Calculated properties

Task: estimate the r²SCAN result for PbCdSSe (R-3m) (on the lattice of PbHgSSe).
Answer: average nearest-neighbor distance 2.886 Å and Cd-site bond length averaged over the 6 nearest neighbours 2.841 Å

Q: What does GGA-PBEsol give for ordered GeSe0.25Te0.75 (Cm) (-1.2% biaxial strain in the (001) plane) (remark: doubtful: the gap is so narrow that the bands may be inverted)?
A: The hole effective mass (harmonic mean over directions) is 0.063 mₑ.

Task: estimate the PBEsol+DMFT result for TaMoFe4 (P-3m1) (-1.2% biaxial strain in the (0001) plane).
Answer: largest lasting magnetic moment of any d shell in the paramagnetic regime 0.508 Bohr magnetons, maximum instantaneous local moment of a d shell 1.858 Bohr magnetons and effective mass enhancement 1.549

Q: What does r²SCAN give for Sc4PdCu2Ga (R-3m) (+1% biaxial strain in the (11-20) plane, other dimensions held)?
A: The average nearest-neighbor distance is 2.835 Å, the shortest Cu–neighbor distance in the first coordination shell is 2.822 Å and the maximum first-shell Cu–neighbour separation r_max is 3.349 Å.

Q: What does r²SCAN give for C5H5ClIAs (P2_1/m) (at 1 GPa)?
A: The calculated E_gap is 2.6 eV.

Task: estimate the r²SCAN result for V3Ag (Pm-3m).
Answer: mean atomic volume 14 A^3/atom

Task: estimate the PBEsol+D3 result for C22H12S2 (P2_1) (+3% shear strain between [010] and [100]) (remark: doubtful: the cells may differ in a second way, such as a distortion that only some of them made, so their differences needn't come from the stated change).
Answer: m_e* 1.98 mₑ

Q: What does PET-OMat-S (machine-learned potential) give for Ti3MoCoAl5 (P4mm)?
A: The lowest q = 0 optical phonon frequency ν_opt (minus sign if imaginary) is 71.35 cm^-1.

Task: estimate the PET-MAD-S 1.6 (machine-learned potential) result for copper cadmium germanium sulfide (Aem2).
Answer: Hill-averaged shear modulus G_H 26.52 GPa, E_VRH 70.69 GPa, largest normal-mode wavenumber at the simulation cell's Brillouin-zone center 360.3 cm^-1, energy relative to the ordered I-42m structure 23.71 meV per atom, Poisson's ratio (Voigt–Reuss–Hill average) 0.333 and polycrystalline P-wave velocity 4.792 km s⁻¹

Q: What does PET-OMat-S (machine-learned potential) give for Rh2Pt4In7Sn (Pm)?
A: The ΔH_f is -0.4 eV per atom.

Task: estimate the r²SCAN result for MoCo3SiGe3 (P1).
Answer: N(E) within ~0.2 eV of E_F 0.762 states/eV per atom

Q: What does DFT-LDA give for TaPt (Pm-3m) (on the lattice of TaCo)?
A: The N(E) within ~0.2 eV of E_F is 1.062 states/eV per atom and the mean Fermi speed is 6.058 10⁵ m/s.

Task: estimate the rev-vdW-DF2 result for Hf2PtSe3Te3 (Cm) (+0.8% uniaxial strain along [100]).
Answer: E_strained − E_unstrained 0.119 meV per atom and stress along the uniaxial loading direction (positive for tension) 0.215 GPa

Q: What does revTPSS give for Cd2SnO3 (P-3m1) (remark: doubtful: it includes the strain energy of another functional's geometry)?
A: The ΔH_f is -1.0 eV per atom.

Q: What does HSE give for Ag2CdSiS3Te (Cm) (+1.6% biaxial strain in the (001) plane)?
A: The maximum first-shell Te–neighbour separation r_max is 2.820 Å and the out-of-plane strain normal to (001) is -2.076 %.

Task: estimate the HSE result for Pd3TeSe5 (R3) (remark: doubtful: it includes the strain energy of another functional's geometry).
Answer: ΔH_f -0.3 eV per atom

Task: estimate the PET-OMAD-S+D3(BJ) (machine-learned potential) result for KSrP (P4/nmm).
Answer: ΔH_f -0.7 eV per atom

Q: What does GFN1-xTB (tight binding) give for B7NP6 (I-4m2) (+1.5% biaxial strain in the (001) plane)?
A: The hole effective mass (harmonic mean over directions) is 0.299 mₑ, the E_strained − E_unstrained is 5.426 meV per atom and the mean in-plane stress (negative in compression) is 5.124 GPa.

Task: estimate the HSE06+D3(BJ) result for C4F4S3 (P-1).
Answer: ΔH_f -0.5 eV per atom

Task: estimate the DFT-LDA result for 2H-zinc sulfide (+3.6% shear strain between [1-100] and [11-20]).
Answer: hole effective mass (harmonic mean over directions) 0.439 mₑ, E_strained − E_unstrained 2.720 meV per atom and σ_shear 1.312 GPa
Measurements on unstrained ZnS (P63mc) find a hole mass of 1.4 m_e (along c, top).

Q: What does MACE-MPA-0 (machine-learned potential) give for ordered Mg0.5Cd0.5 (P4/mmm)?
A: The bulk modulus K is 37 GPa.

Q: What does r²SCAN give for MoTi4N5 (I4/mmm) (on the lattice of HfTi4N5)?
A: The N(E) within ~0.2 eV of E_F is 0.455 states/eV per atom, the Hill-averaged shear modulus G_H is 149.4 GPa, the E_VRH is 375.7 GPa, the C11 is 479.1 GPa, the C12 is 184.8 GPa and the C13 is 117.4 GPa.

Task: estimate the mBEEF result for Ba2IrPtO6 (Fm-3m).
Answer: N(E) within ~0.2 eV of E_F 1.135 states/eV per atom

Task: estimate the r2SCAN-L result for ScCoC (P4_2/mmc) (spins alternating (110) planes) (remark: doubtful).
Answer: maximum site-projected spin moment 0.840 Bohr magnetons